Calculated properties

Within HSE, barium indium molybdenum oxide (Ba2InMoO6) in No. 139 is found to have a theoretical band gap of 1.65 eV. rubidium vanadium chloride (Rb2VCl5) in No. 42 was studied in r2SCAN+U+rVV10, where its theoretical band gap equals 1.64 eV. silicon phosphide in No. 164 was studied in HSE, where its theoretical band gap equals 1.11 eV. When SiP (Cmc21) is measured, the band gap is 1.71 eV. Within HSE, lead indium chloride (PbInCl3) in No. 148 is found to have a theoretical band gap of 3.01 eV. Within r²SCAN, intermetallic Ti2RhIr5 in No. 38 is found to have a theoretical band gap of 0.00 eV. Within HSE, ordered Mg0.25Zn0.75WO4 in No. 3 is found to have a theoretical band gap of 4.49 eV. Within HSE, Ba3Ga2Bi4 in C2/c is found to have a theoretical band gap of 0.39 eV. Within HSE, Tl2(IO3)3 in P-1 is found to have a theoretical band gap of 2.96 eV. Within HSE, Na2Zn3GeP4 in No. 8 is found to have a theoretical band gap of 0.20 eV. Within r2SCAN+rVV10, sodium silver bromide (Na4AgBr5) in No. 71 is found to have a theoretical band gap of 2.99 eV. Within r²SCAN, intermetallic V2Co3Zn2 in No. 166 is found to have a theoretical band gap of 0.00 eV. copper selenite in No. 11 was studied in HSE, where its theoretical band gap equals 3.31 eV. In experiments on CuSeO3 (phase not stated), the band gap is 3.9 eV. Ra6NpO8 in Fm-3m was studied in HSE, where its theoretical band gap equals 0.51 eV. Within HSE, C19H18O in C2 is found to have a theoretical band gap of 3.49 eV. Y2CuAgSn2 in Pm was studied in r²SCAN, where its theoretical band gap equals 0.00 eV. cesium lithium lead selenide (CsLiPbSe2) in No. 12 was studied in HSE, where its theoretical band gap equals 2.18 eV. Within HSE, Mg3CdO4 in Pmmm is found to have a theoretical band gap of 3.44 eV. Mn3Fe3(PO4)4 in No. 4 was studied in r2SCAN+U, where its theoretical band gap equals 3.26 eV. Within HSE, Pb12Ta9O20F29 in No. 87 is found to have a theoretical band gap of 4.06 eV. Within HSE, MnAu2F8 in P21/c is found to have a theoretical band gap of 2.64 eV. YAgS2 in Pnma was studied in HSE, where its theoretical band gap equals 3.16 eV. Cm2GeCl2 in No. 164 was studied in HSE, where its theoretical band gap equals 0.51 eV. Within HSE, ordered SrZr0.5Ti0.5O3 in No. 99 is found to have a theoretical band gap of 3.46 eV. LiPbBrCl2 in No. 63 was studied in HSE, where its theoretical band gap equals 4.38 eV.